Simulation summary

* Au2InGaSe2Te2 (C2): DFT (r2SCAN) density 7.090 g/cm^3, mean nearest-neighbour distance 2.553 angstrom, a-axis lattice constant 8.803 angstrom, b 11.97 angstrom, length of lattice vector c 6.192 angstrom, β (conventional cell) 134.6 deg
* AgTlSTe (I212121): DFT (r2SCAN) density 6.522 g/cm^3, mean nearest-neighbour distance 2.630 angstrom, a-axis lattice constant 6.117 angstrom, b 6.326 angstrom, length of lattice vector c 12.42 angstrom, average of the 4 shortest interatomic distances from the Tl site 2.738 angstrom
* intermetallic ScCu3AuSn (#160): DFT (r2SCAN) density 9.533 g/cm^3, mean nearest-neighbour distance 2.621 angstrom, a-axis lattice constant 4.941 angstrom, length of lattice vector c 13.62 angstrom, mean nearest-neighbour (NN) distance of copper for a coordination number of 6 2.541 angstrom, mean nearest-neighbour (NN) distance of gold for a coordination number of 6 2.682 angstrom
* gallium aluminum arsenide Ga2AlAs3 (#36): DFT (r2SCAN) density 4.748 g/cm^3, mean nearest-neighbour distance 2.451 angstrom, a-axis lattice constant 4.000 angstrom, b 20.76 angstrom, length of lattice vector c 6.589 angstrom, mean nearest-neighbour (NN) distance of arsenic for a coordination number of 4 2.456 angstrom
* strontium calcium sulfide SrCa5S6 (#12): DFT (r2SCAN) density 2.786 g/cm^3, mean nearest-neighbour distance 2.837 angstrom, a-axis lattice constant 7.052 angstrom, b 12.21 angstrom, length of lattice vector c 7.050 angstrom, β (conventional cell) 109.5 deg
* Bi3SbP4S4 (#1): r2SCAN+D3(BJ) density 5.220 g/cm^3, mean nearest-neighbour distance 2.287 angstrom, a-axis lattice constant 6.035 angstrom, b 7.318 angstrom, length of lattice vector c 8.191 angstrom, mean nearest-neighbour (NN) distance of antimony for a coordination number of 2 2.523 angstrom
* Cu2CdGeSe2S2 (#1): DFT (r2SCAN) density 5.171 g/cm^3, mean nearest-neighbour distance 2.340 angstrom, a-axis lattice constant 5.544 angstrom, b 5.547 angstrom, length of lattice vector c 6.785 angstrom, mean nearest-neighbour (NN) distance of selenium for a coordination number of 4 2.479 angstrom
* Ag6N2O6SeS (#146): hybrid DFT (HSE06) density 5.963 g/cm^3, mean nearest-neighbour distance 1.796 angstrom, a-axis lattice constant 8.505 angstrom, length of lattice vector c 11.77 angstrom, mean nearest-neighbour (NN) distance of selenium for a coordination number of 4 1.673 angstrom, mean nearest-neighbour (NN) distance of sulfur for a coordination number of 4 1.510 angstrom
* cesium titanium fluoride Cs2TiF6 (#164): DFT (r2SCAN) density 4.277 g/cm^3, mean nearest-neighbour distance 2.159 angstrom, a-axis lattice constant 6.206 angstrom, length of lattice vector c 4.979 angstrom, average of the 6 shortest interatomic distances from the Ti site 1.878 angstrom [experiment: density 4.1 g/cm³, a = 6.213, c = 5.004 Å (295 K, diffraction)]
* intermetallic TaV2Mo3 (#65): DFT (PBEsol) density 10.65 g/cm^3, mean nearest-neighbour distance 2.629 angstrom, a-axis lattice constant 4.399 angstrom, b 13.05 angstrom, length of lattice vector c 3.099 angstrom, average of the 8 shortest interatomic distances from the Ta site 2.708 angstrom
* intermetallic NbMo2Pt (#131): DFT (r2SCAN) density 12.42 g/cm^3, mean nearest-neighbour distance 2.594 angstrom, a-axis lattice constant 5.031 angstrom, length of lattice vector c 5.071 angstrom, average of the 14 shortest interatomic distances from the Nb site 2.930 angstrom
* KLiSO4 (#216): hybrid DFT (HSE06) density 2.111 g/cm^3, mean nearest-neighbour distance 1.766 angstrom, a-axis lattice constant 7.646 angstrom, average of the 16 shortest interatomic distances from the K site 3.235 angstrom [experiment: KLiSO4 (P63): density 2.393 g/cm³]
* Sr4SbBiO (#107): DFT (r2SCAN) density 5.273 g/cm^3, mean nearest-neighbour distance 2.883 angstrom, a-axis lattice constant 4.986 angstrom, length of lattice vector c 17.66 angstrom, average first-shell bond length around the Sr site 3.062 angstrom
* intermetallic ZrPdGa (#187): DFT (r2SCAN) density 8.583 g/cm^3, mean nearest-neighbour distance 2.696 angstrom, a-axis lattice constant 4.427 angstrom, length of lattice vector c 3.048 angstrom, average of the 14 shortest interatomic distances from the Zr site 2.986 angstrom
* HfZrSe10 (Amm2): r2SCAN+D3(BJ) density 5.617 g/cm^3, mean nearest-neighbour distance 2.540 angstrom, a-axis lattice constant 12.33 angstrom, b 3.693 angstrom, length of lattice vector c 13.75 angstrom, mean nearest-neighbour (NN) distance of zirconium for a coordination number of 8 2.738 angstrom
* RbNaMgZnAs2 (#25): hybrid DFT (HSE06) density 3.697 g/cm^3, mean nearest-neighbour distance 2.856 angstrom, mean nearest-neighbour (NN) distance of magnesium for a coordination number of 4 2.656 angstrom, mean nearest-neighbour (NN) distance of zinc for a coordination number of 4 2.656 angstrom
* SnGeAs2 (#122): DFT (PBEsol) density 5.921 g/cm^3, mean nearest-neighbour distance 2.555 angstrom, a-axis lattice constant 6.917 angstrom, length of lattice vector c 7.998 angstrom, average of the 4 shortest interatomic distances from the Sn site 2.844 angstrom
* L12 AgCu3 (#221): DFT (r2SCAN) density 9.578 g/cm^3, mean nearest-neighbour distance 2.635 angstrom, a-axis lattice constant 3.727 angstrom, average of the 12 shortest interatomic distances from the Ag site 2.635 angstrom
* ScGaCO (R-3m): DFT (r2SCAN) density 4.962 g/cm^3, mean nearest-neighbour distance 2.048 angstrom, a-axis lattice constant 3.289 angstrom, length of lattice vector c 30.59 angstrom, average of the 4 shortest interatomic distances from the Ga site 2.011 angstrom
* cesium lanthanum telluride CsLaTe2 (#160): DFT (r2SCAN) density 4.963 g/cm^3, mean nearest-neighbour distance 3.408 angstrom, a-axis lattice constant 4.746 angstrom, length of lattice vector c 27.12 angstrom, average of the 6 shortest interatomic distances from the La site 3.263 angstrom
* MgCdHgZnTe4 (#6): hybrid DFT (HSE06) density 5.696 g/cm^3, mean nearest-neighbour distance 2.740 angstrom, a-axis lattice constant 6.415 angstrom, b 4.551 angstrom, length of lattice vector c 9.119 angstrom, β (conventional cell) 90.01 deg
* bismuth selenide Bi2Se3 (#167): DFT (PBEsol) density 7.071 g/cm^3, mean nearest-neighbour distance 2.912 angstrom, a-axis lattice constant 7.398 angstrom, length of lattice vector c 19.46 angstrom, average of the 8 shortest interatomic distances from the Se site 3.390 angstrom [experiment: Bi2Se3 (tetradymite, R-3m): density 7.51 g/cm³]
* VFeCoGa (F-43m), +1.6% biaxial strain in the (001) plane: DFT (r2SCAN) (remark: doubtful) density 8.360 g/cm^3, mean nearest-neighbour distance 2.477 angstrom, shortest Ga–neighbor distance in the first coordination shell 2.477 angstrom, d_max from Ga to its first coordination shell 2.477 angstrom, perpendicular strain ε⊥ along the (001) normal -2.465 %
* NaCdSb (P63/mmc): hybrid DFT (HSE06) density 4.937 g/cm^3, mean nearest-neighbour distance 3.019 angstrom, a-axis lattice constant 4.796 angstrom, length of lattice vector c 8.682 angstrom, average of the 12 shortest interatomic distances from the Na site 3.519 angstrom
* lanthanum indium selenide LaInSe2 (#31): hybrid DFT (HSE06) density 6.357 g/cm^3, mean nearest-neighbour distance 2.852 angstrom, a-axis lattice constant 4.417 angstrom, b 8.028 angstrom, length of lattice vector c 6.065 angstrom, average first-shell bond length around the In site 2.640 angstrom
* indium aluminum arsenide In4AlAs5 (#82): DFT (r2SCAN) density 5.253 g/cm^3, mean nearest-neighbour distance 2.550 angstrom, a-axis lattice constant 9.509 angstrom, length of lattice vector c 6.019 angstrom, average of the 4 shortest interatomic distances from the Al site 2.468 angstrom
* Al4SeS5 (#1): hybrid DFT (HSE06) density 2.531 g/cm^3, mean nearest-neighbour distance 2.236 angstrom, a-axis lattice constant 6.561 angstrom, b 6.594 angstrom, length of lattice vector c 7.105 angstrom, mean nearest-neighbour (NN) distance of selenium for a coordination number of 2 2.418 angstrom
* LaLu2F3At6 (#8): r2SCAN+D3(BJ) density 8.274 g/cm^3, mean nearest-neighbour distance 2.765 angstrom, a-axis lattice constant 7.188 angstrom, b 12.45 angstrom, length of lattice vector c 8.446 angstrom, β (conventional cell) 106.5 deg
* CsNa2LaCl6 (R3): DFT (r2SCAN) density 2.865 g/cm^3, mean nearest-neighbour distance 2.839 angstrom, a-axis lattice constant 7.340 angstrom, length of lattice vector c 19.77 angstrom, average of the 3 shortest interatomic distances from the Cl site 2.819 angstrom
* In2B3Sb5 (#160): DFT (r2SCAN) density 5.935 g/cm^3, mean nearest-neighbour distance 2.395 angstrom, a-axis lattice constant 3.557 angstrom, length of lattice vector c 66.71 angstrom, average of the 4 shortest interatomic distances from the B site 2.232 angstrom
* ZrHf2S3Se3 (#156): r2SCAN+D3(BJ) density 6.035 g/cm^3, mean nearest-neighbour distance 2.590 angstrom, a-axis lattice constant 3.702 angstrom, length of lattice vector c 18.11 angstrom, average of the 6 shortest interatomic distances from the Hf site 2.607 angstrom
* Zn5STe4 (R3m): DFT (r2SCAN) density 5.403 g/cm^3, mean nearest-neighbour distance 2.550 angstrom, a-axis lattice constant 4.231 angstrom, length of lattice vector c 51.69 angstrom, average of the 4 shortest interatomic distances from the Zn site 2.591 angstrom